Simulation summary

DFT-r2SCAN gives AlAuLa₄ (space group No. 11) a V/N of 30 Å³ per atom.
DFT-r2SCAN gives InPd₉Ti₂ (space group No. 123) a ratio of absorption cross-section to particle volume for a small sphere suspended in water at wavelengths of 400 to 700 nm of 9.1 μm²/μm³ and a ratio of absorption cross-section to particle volume for a small sphere suspended in water at wavelengths of 700 to 1350 nm of 2.2 μm²/μm³.
r²SCAN+rVV10 gives AgSc₅Te₈ (space group No. 216) an Ag 4d orbital occupancy per atom of 9.9, an occupied Ag 4d band center relative to the valence band maximum of -3.69 eV, a Sc 3d orbital occupancy per atom of 1.6, an occupied Sc 3d band center relative to the valence band maximum of -2.06 eV, a Te 5s orbital occupancy per atom of 1.8 and an occupied Te 5s band center relative to the valence band maximum of -10.60 eV.
r²SCAN+rVV10 predicts that C₆H₁₁Cd₂Cl₅N₂O₃ (space group No. 2) has a N 2p orbital occupancy per atom of 3.0, an occupied N 2p band center relative to the valence band maximum of -5.78 eV, a H 1s orbital occupancy per atom of 0.6, an occupied H 1s band center relative to the valence band maximum of -5.83 eV, a Cd 4d orbital occupancy per atom of 10 and an occupied Cd 4d band center relative to the valence band maximum of -6.32 eV.
DFT-r2SCAN gives Ca2NiIr3Sn4 (space group P-4m2) a Sn 5p orbital occupancy per atom of 2.9 and a centre of gravity of the occupied Sn 5p states with respect to the Fermi energy of -3.53 eV.
DFT-r2SCAN gives FeZr₃ (space group No. 62) a V/N of 20 Å³ per atom. Experiment gives FeZr3 (Cmcm) a volume of 20.09 Å³/atom (diffraction).
r²SCAN+rVV10 gives UOIBr2 (space group C2/m) an effective mass of electrons of 21.00 m₀.
r²SCAN+U gives C₂O₆V (space group No. 14) a slope of Eg versus pressure of -62.3 meV/GPa, a calculated dE_g/d ln V of 1.00 eV, a calculated logarithmic volume derivative of the minimum direct bandgap of 0.71 eV, a relative change in magnetic moment per unit volumetric strain, (dM/M)/(dV/V) of 0.09 and a bulk modulus (K) of 16.1 GPa.
r²SCAN+rVV10 predicts that C₁₀H₈Br₂CuN₂ (space group No. 15) has an enthalpy of formation of -0.1 eV/atom.
DFT-r2SCAN gives Cu₂HfZn₃ (space group No. 191) an imaginary part of the interband dielectric function at 0.5 eV of 70, an imaginary part of the interband dielectric function at 0.75 eV of 70, an imaginary part of the interband dielectric function at 1 eV of 40, an imaginary part of the interband dielectric function at 1.25 eV of 29, an imaginary part of the interband dielectric function at 1.5 eV of 22 and an imaginary part of the interband dielectric function at 2 eV of 15.
DFT-r2SCAN predicts that AlBaIn₄Mg₂ (space group No. 166) has a mean atoms-in-molecules (AIM) basin volume for Ba of 31.3 Å^3, a mean atoms-in-molecules (AIM) basin volume for Mg of 10.2 Å^3, a mean atoms-in-molecules (AIM) basin volume for In of 36.7 Å^3 and a mean atoms-in-molecules (AIM) basin volume for Al of 19.6 Å^3.
DFT-r2SCAN predicts that BaCa₂Cu₃O₉SrTl (space group No. 6) has a net magnetization of 0.0 μ_B/atom.